Computed values

| compound | symmetry | system | experiment | method | result |
|---|---|---|---|---|---|
| double perovskite Sr2AlTaO6 | Fm-3m | (110)-oriented surface | - | r2SCAN | surface energy 1.6 J/m2 |
| ErHgIn2 | P4/mmm | - | - | r²SCAN+rVV10 | energy of formation -0.5 eV/atom |
| V6Si5 | Ibam | - | volume = 13.22 Å³/atom (diffraction) | PBEsol | volume 13 Å³/atom |
| antiperovskite Y3TlC | - | - | - | r²SCAN+rVV10 | density 6.85 g/cm³; energy above competing phases -169 meV/atom; cohesive energy 5.28 eV/atom; states at Fermi level 0.05 per eV per atom |